MoHfS2Te2 (space group No. 156) | HSE06 (remark: doubtful: the average over energy may be far from the value at the Fermi level itself, and can even change the other way) | DOS within ~0.2 eV of EF 0.256 states/eV per atom
ordered Cd0.8Zn0.2Se (space group No. 82) | HSE06 | mean atomic volume 27.7 A^3/atom
Bi3PtNi (space group No. 11), at 4 GPa | PBEsol | mean atomic volume 21.8 A^3/atom
CrMo2N (space group No. 194) | r2SCAN | magnetization M 0.60 μ_B/atom
C5H14ClN3 (space group P21/c) | rVV10 | mean atomic volume 8.5 A^3/atom [experiment: volume 8.91 Å³/atom (120 K, diffraction)]
Al2Au2SeS3 (space group No. 5) | HSEsol (remark: doubtful) | direction-averaged hole mass mh (harmonic mean) 0.809 m₀
GeI3 (space group No. 148), -1.5% biaxial strain in the (10-10) plane | GW (G₀W₀@r2SCAN) | theoretical min. direct gap 3.974 eV
GaPu (space group No. 221) | PET-OMat-S (machine-learned potential) (remark: without LO-TO splitting) | top zone-centre optical mode 138 cm^-1
TlAg2 (space group No. 63) | r2SCAN (remark: doubtful: two programs disagree under PBEsol) | a 9.641 Å
tritungsten carbide (space group No. 62), on the lattice of Cr3C | HISS | DOS within ~0.4 eV of EF 0.285 states/eV per atom
BaYCu2Ga2 (space group P-3m1) | AM05 | enthalpy of formation -0.38 eV atom⁻¹
Re3Si (space group No. 225), on the lattice of Ti3Si | LDA (VWN) | DOS within ~0.2 eV of EF 0.949 states/eV per atom
C6H10Cl4N4Ni (space group No. 2) | r2SCAN+D3(BJ) | mean atomic volume 11.9 A^3/atom
La2CF2 (space group No. 166) | r2SCAN+rVV10 | electron effective mass 0.57 m₀
Fe4CoAs4 (space group I4/m) | PBEsol | DOS within ~0.2 eV of EF 0.795 states/eV per atom
Sn3Pb3S4Se2 (space group No. 156), -1% uniaxial strain along [11-20] | HSE06 | σ (uniaxial, tension positive) -0.505 GPa
Pt2PbGa2 (space group P63/mmc) | PBEsol | compression modulus 117 GPa
InMg2SbO6 (space group No. 146), -2% uniaxial strain along [0001] | HSE06 | average lateral strain 0.492 %
MgCaSrPAs (space group No. 36), +1.2% biaxial strain in the (100) plane | mBEEF | direction-averaged hole mass mh (harmonic mean) 0.630 m₀ | average of the two in-plane principal stresses (tension taken as positive) 0.930 GPa
carbon disulfide (space group No. 64) | HSE06+D3 | theoretical VBM–CBM gap 4.27 eV
Ta2Nb2SiC2 (space group R3m) | PBEsol | enthalpy of formation -0.49 eV atom⁻¹
Cu9PtAg2Ni3 (space group No. 8) | HSE06 | DOS within ~0.4 eV of EF 0.243 states/eV per atom | DOS spin polarization near EF -6.14 % | largest local magnetic moment (spin contribution) 0.940 μ_B
scheelite-type ZnSrF4 | HSE06 | theoretical VBM–CBM gap 7.57 eV
AgPd2RhMg4 (space group No. 166), -1.5% biaxial strain in the (11-20) plane | PBEsol | mean atomic volume 15.5 A^3/atom